{"formula": "MgCa2N2", "sg": "P2_1/c, no. 14", "xc": "r2SCAN", "B_0 [GPa]": 63}
{"formula": "Be4S5", "sg": "C2/c, no. 15", "xc": "r2SCAN", "B_0 [GPa]": 88}
{"formula": "YSAG (yttrium scandium aluminium garnet)", "xc": "r2SCAN", "B_0 [GPa]": 171}
{"formula": "V3W6Mo2", "sg": "C2/m", "xc": "r2SCAN", "B_0 [GPa]": 279}
{"formula": "B2 CoFe", "sg": "Pm-3m, no. 221", "xc": "r2SCAN", "B_0 [GPa]": 201, "lab value": "bulk modulus 188 GPa (300 K)"}
{"formula": "Rb2MgMnF6", "sg": "Fm-3m", "xc": "r2SCAN+U", "B_0 [GPa]": 74}
{"formula": "BeAlAsSe", "sg": "R3m", "xc": "r2SCAN+rVV10", "B_0 [GPa]": 76}
{"formula": "Ga3InSe4", "sg": "Pnma, no. 62", "xc": "r2SCAN+rVV10", "B_0 [GPa]": 28}
{"formula": "Ni5O8S", "sg": "R-3m, no. 166", "xc": "r2SCAN+U", "B_0 [GPa]": 148}
{"formula": "CsCuS2", "sg": "Cmcm", "xc": "r2SCAN", "B_0 [GPa]": 17}
{"formula": "Zr2SnO2", "sg": "I4/mmm", "xc": "r2SCAN", "B_0 [GPa]": 141}
{"formula": "CdHg6", "sg": "R-3, no. 148", "xc": "LDA", "B_0 [GPa]": 47}
{"formula": "Cd2CaSb2", "sg": "P-3m1, no. 164", "xc": "r2SCAN+rVV10", "B_0 [GPa]": 47}
{"formula": "trizinc tellurate (Zn3TeO6)", "sg": "R-3, no. 148", "xc": "r2SCAN", "B_0 [GPa]": 138}
{"formula": "TcVTi2", "sg": "Fm-3m, no. 225", "xc": "r2SCAN", "B_0 [GPa]": 168}
{"formula": "Tc5W2Ge2", "sg": "I4mm, no. 107", "xc": "r2SCAN", "B_0 [GPa]": 279}
{"formula": "Fe2TlTe2", "sg": "Cmmm, no. 65", "xc": "r2SCAN", "B_0 [GPa]": 35}
{"formula": "Al2CoFe4Ti", "sg": "R3m, no. 160", "xc": "r2SCAN", "B_0 [GPa]": 135}
{"formula": "Ba3BiN6", "sg": "Pm-3", "xc": "r2SCAN", "B_0 [GPa]": 24}
{"formula": "NbHgHSe2", "sg": "P-6m2, no. 187", "xc": "r2SCAN+rVV10", "B_0 [GPa]": 44}
{"formula": "Sr3BaCs4As4O12", "sg": "P1, no. 1", "xc": "r2SCAN", "B_0 [GPa]": 18}
{"formula": "SnHgNa2S4", "sg": "I-4, no. 82", "xc": "r2SCAN", "B_0 [GPa]": 31}
{"formula": "La2BiV3O12", "sg": "C2/c", "xc": "r2SCAN", "B_0 [GPa]": 131}
{"formula": "TiNb2AlB8", "sg": "P6/mmm", "xc": "r2SCAN", "B_0 [GPa]": 251}
{"formula": "K3WN3", "sg": "Cmcm", "xc": "r2SCAN", "B_0 [GPa]": 54}
{"formula": "TlCsBr3", "sg": "Fm-3m, no. 225", "xc": "r2SCAN+rVV10", "B_0 [GPa]": 20}
{"formula": "Pd4Ac3", "sg": "R-3, no. 148", "xc": "r2SCAN", "B_0 [GPa]": 69}
{"formula": "K4TeO5", "sg": "P-1, no. 2", "xc": "r2SCAN", "B_0 [GPa]": 46}
{"formula": "Na3MnF6", "sg": "P21/c", "xc": "r2SCAN+U", "B_0 [GPa]": 52}
{"formula": "InIr5Sc2B2", "sg": "P4/mbm, no. 127", "xc": "r2SCAN", "B_0 [GPa]": 233}
{"formula": "VBO4", "sg": "I-4, no. 82", "xc": "r2SCAN", "B_0 [GPa]": 20}
{"formula": "Ta2Dy2Pb3SrO12", "sg": "P2_1, no. 4", "xc": "r2SCAN", "B_0 [GPa]": 116}